First-principles data

formula, symmetry, system, functional, remark, result, measured
TiAlSi, P3₂12, -, N12, -, cell volume per atom 14.8 Å3/atom, -
TiV₃, P4/mmm, -, PBEsol, -, "near-Fermi-level density of states (DOS, window half-width ≈ 0.2 eV) 1.964 states/eV per atom; average vF 3.142 10⁵ m/s; VRH shear modulus G 31.33 GPa; Hill-averaged Young's modulus 88.57 GPa; single-crystal elastic constant C11 213.6 GPa; single-crystal elastic constant C12 158.4 GPa", -
Rb₃Al₂GaBi₃H₃, R3, +2% strain applied along the [11̄00] axis, SevenNet-0+D3(BJ) (machine-learned potential), -, cell volume per atom 28.7 Å3/atom, -
Mn3Sn, P4mm, -, PBEsol, -, cell parameter a 3.822 angstrom; lattice parameter c 3.782 angstrom; ρ_calc 8.523 g/cm^3; mean NN distance 2.596 angstrom, -
CdInPSe, R3m, -, PET-OMAD-S (machine-learned potential), -, single-crystal elastic constant C44 19.85 GPa; Voigt-Reuss-Hill Poisson ratio ν_VRH 0.319; vL (polycrystal) 4.109 km/s; aggregate shear-wave velocity VS 2.117 km/s; Debye characteristic temperature from elastic data 236.2 K, -
tetragonal strontium titanate, I4/mcm, under +2.4% shear between [110] and [001], rigid-ion Morse (force field), doubtful: the result may have an error that comes from the set-up or the analysis; without LO-TO splitting, top zone-centre optical mode 705 cm^-1, "unstrained SrTiO3 (cubic perovskite, Pm-3m): highest zone-centre phonon = 546 cm⁻¹ (earlier experimental reports)"
Ce₃SnO₈, Pm3̄m, -, r²SCAN+rVV10, -, cell volume per atom 12.8 Å3/atom, -
CdY₂Ag, P4/mmm, -, LDA, -, cell volume per atom 23.0 Å3/atom, -
Mo₂C (dimolybdenum carbide), P3̄m1, -, LDA, -, "near-Fermi-level density of states (DOS, window half-width ≈ 0.4 eV) 0.553 states/eV per atom", -
2H-WTe2, P63/mmc, +2.4% biaxial strain in the (0001) plane, r²SCAN+rVV10, -, cell parameter a 3.624 angstrom; lattice parameter c 14.05 angstrom; ρ_calc 9.127 g/cm^3; mean NN distance 2.739 angstrom; minimum first-shell distance around W 2.739 angstrom; longest W–neighbour distance in the first coordination sphere 2.739 angstrom, "unstrained WTe2 (orthorhombic, Pmn21): density = 9.51 g/cm³"
BaCdO₂, R3̄m, -, vdW-DF-cx, -, electron effective mass m* 0.26 mₑ, -
WV₂B₆, P6/mmm, -, PBEsol, -, frequency of the lowest Γ-point optical mode (negative values denote imaginary frequencies) 139.6 cm^-1; phonon-limited basal-plane resistivity at 300 K 20.55 μΩ-cm; ρph(300 K) along c 15.02 μΩ-cm; electron-phonon coupling strength λ 0.770; electron mean free path at 300 K 4.180 nm, -
Y₂SeH₄, R3̄m, -, r²SCAN-L, -, cell volume per atom 12.5 Å3/atom, -
TaPtRhZn, I4̄m2, -, SevenNet-l3i5 (machine-learned potential), without LO-TO splitting, top zone-centre optical mode 175 cm^-1, -
Pb₂MgSnSe₄, P2/m, +1.5% strain applied along the [010] axis, PBEsol, -, energy difference ΔE with respect to the unstrained lattice 1.085 meV/atom; uniaxial tensile stress (negative in compression) 0.898 GPa, -
NaCd2InSe2S2, Fmm2, -, r2SCAN, -, ρ_calc 4.380 g/cm^3; mean NN distance 2.557 angstrom; cell parameter a 8.673 angstrom; unit-cell edge length b 8.858 angstrom; lattice parameter c 11.54 angstrom; average distance d_avg from S to the 4 nearest atoms 2.581 angstrom, -